Simulation summary

Measurements on MnF2 (P42/mnm) find an electronic permittivity of 2.25 (rutile, single crystal, along c, infrared reflectivity). We ran PBE0 on rutile MnF2 (P42/mnm) and found that its electronic permittivity is 2.27.
Experiment gives NaF (Fm-3m) an electronic permittivity of 1.7 (from n squared). When rock salt sodium fluoride (Fm3̄m) is calculated with DFT-PBEsol, the electronic permittivity is 1.90.
Measurements on TlSbS2 (P-1) find an electronic permittivity of 10.732 (300 K, refractive index dispersion). We ran r²SCANh on weissbergite (TlSbS2) (P-1) and found that its electronic permittivity is 7.81.
When PbWO4 (I41/a) is measured, the electronic permittivity is 4.3 (single crystal, in the basal plane, 293 K, infrared reflectivity oscillator fit). When scheelite-type lead(II) tungstate is calculated with DFT (r2SCAN), the electronic permittivity is 4.55.
When perovskite barium zirconium trisulfide (Pnma) is calculated with DFT-PBEsol, the electronic permittivity is 10.2.
Experimentally, Mg2Si (Fm-3m) has an electronic permittivity of 13.3. When antifluorite dimagnesium silicide (geometry optimized with r2SCAN) is calculated with r²SCAN with independent particles and G0W0's gap, the electronic permittivity is 12.7.
We ran hybrid DFT (HSE06) on orthorhombic YFeO3 (Pnma) and found that its electronic permittivity is 4.96.
When melilite-type Ca₂ZnSi₂O₇ is calculated with revPBE+D3, the electronic permittivity is 3.04.